First-principles data

When HgPtF6 [R-3m] is calculated with GW (G0W0@PBE), the calculated Eg^dir is 3.782 eV.
We ran r2SCAN+rVV10 on HfZrSn₂O₈ [Pmmm] and found that its cell volume per atom is 12 A^3/atom.
We ran MACE-MPA-0 (machine-learned potential) on SrPbNb₂O₆ [P4/mmm] and found that its shear modulus (VRH average) is 57.11 GPa, its E_Hill is 154.3 GPa, its elastic stiffness coefficient c11 is 306.1 GPa, its elastic stiffness coefficient c12 is 108.9 GPa, its elastic stiffness coefficient c13 is 110.4 GPa and its elastic stiffness coefficient c33 is 280.5 GPa.
We ran DFT (LDA) on NaBi₂ [Fd3̄m] and found that its cell volume per atom is 33 A^3/atom.
When SrCaPbTiO6 [I-4] (-2.25% biaxial strain in the (001) plane) is calculated with DFT-PBEsol, the εzz (z normal to the (001) plane) is 1.625 %.
When Sn2SSe3 [P3m1] is calculated with PBE+D3(BJ), the a is 3.797 Å, the lattice parameter c is 11.91 Å, the theoretical density is 5.653 g/cm³, the average nearest-neighbor distance is 2.686 Å, the shortest Sn–neighbor distance in the first coordination shell is 2.627 Å and the longest Sn bond length in the first coordination shell is 2.720 Å.
We ran DFT (LDA) on MoReS₄ [P6̄m2] and found that its density of electronic states g(E) within roughly 0.2 eV on either side of the Fermi level is 0.554 states/eV per atom.
When Ga₂AlN₃ [P3m1] is calculated with MACE-MPA-0 (machine-learned potential), the cell volume per atom is 11 A^3/atom.
We ran DFT-PBE on FeCoPt₂B₄ [Pm] (remark: doubtful: the average over energy may be far from the value at the Fermi level itself, and can even change the other way) and found that its density of electronic states g(E) within roughly 0.2 eV on either side of the Fermi level is 0.235 states/eV per atom.
When a two-dimensional crystal of ordered MoSe₁.₇₅S₀.₂₅ (+1% biaxial strain in its plane) is calculated with HSE06@PBE (remark: doubtful), the valence band maximum below the vacuum level is 5.4 eV.
We ran DFT (LDA) on ordered Zr₀.₁₂₅Ti₀.₈₇₅Si [Pmmm] (remark: doubtful: it includes the strain energy of another functional's geometry) and found that its formation energy is -0.6 eV/atom.
We ran DFT-PBE on LiFeP [P4/nmm] and found that its theoretical density is 3.900 g/cm³, its average nearest-neighbor distance is 2.346 Å, its a is 3.691 Å, its lattice parameter c is 5.860 Å and its ⟨d⟩ from the Fe site to its 4 NNs is 2.211 Å. Experimentally, it has a = 3.698 Å (tetragonal 111-type, 300 K, powder XRD).
We ran AM05 on SnSi₅Ge₆ [C2] (+1% uniaxial strain along [010]) and found that its effective mass of electrons is 0.27 m₀.
We ran Stillinger-Weber (force field) on Cd₃HgZn₂Se₆ [P3m1] (+0.75% biaxial strain in the (0001) plane) and found that its cell volume per atom is 26 A^3/atom.
We ran DFT-PBEsol on InSb (remark: doubtful) and found that its empirical Vickers hardness estimate is 3.035 GPa, its longitudinal sound speed in the polycrystalline material is 3.515 km/s, its isotropic aggregate VS is 1.873 km/s and its Debye temperature from elastic constants is 191.8 K. As measured, InSb (F-43m) has a Knoop hardness of 223 kgf/mm² (zincblende, 300 K), a longitudinal speed of sound of 3.8 km/s, a transverse speed of sound of 1.91 km/s (293 K) and a Debye temperature of 202 K.
When AuBiS₂ [P3m1] is calculated with MACE-MPA-0 (machine-learned potential) (remark: without LO-TO splitting), the top zone-centre optical mode is 185 1/cm.